Computed values

compound	space group	case	functional	volume [Å³ per atom]	observed
AgNiMg2	Fm-3m, No. 225	-	DFT-PBEsol	15.7	-
CsLaTe2	R3m	-	DFT-PBEsol	41.9	-
SnTiS3Te	P3m1, No. 156	-	HSE06+D3(BJ)	21.7	-
Gd2B	R-3m, No. 166	-	DFT-HSE06	25.8	-
ordered In0.5GaAl0.5NP	Pm, No. 6	-	HISS	16.1	-
K2RbI3	P-3m1, No. 164	-	SevenNet-l3i5+D3(BJ) (machine-learned potential)	45.0	-
NiIrZrCd	F-43m, No. 216	-	DFT-PBEsol	16.0	-
CoPdO2 delafossite	-	-	DFT-HSE06	10.2	-
GaGeBi	R-3m	-	r2SCAN+SOC	29.1	-
BaAgCuZn	R3m	-	AM05	23.2	-
tin ditelluride (SnTe2)	R-3m, No. 166	-	r2SCAN+D3(BJ)	31.8	-
PbSb2O6-type calcium metaantimonate	-	(0001)-plane biaxial strain: -1.5%	rev-vdW-DF2	13.3	unstrained CaSb2O6 (P-31m): volume 13.27 Å³/atom (294 K, diffraction)
delafossite copper(I) aluminate	R-3m, No. 166	(10-10)-plane biaxial strain: +1%	PET-OMat-S (machine-learned potential)	10.4	unstrained CuAlO2 (R-3m): volume 10.04 Å³/atom (diffraction)
SnHf3Ba4O12	P4/mmm, No. 123	-	SevenNet-l3i5 (machine-learned potential)	14.8	-
tungsten(IV) oxide (WO2)	P2_1/c, No. 14	-	DFT-PBEsol	9.9	volume 11.09 Å³/atom (diffraction)
NiIrW2	Pmmm, No. 47	-	r2SCAN+rVV10	14.0	-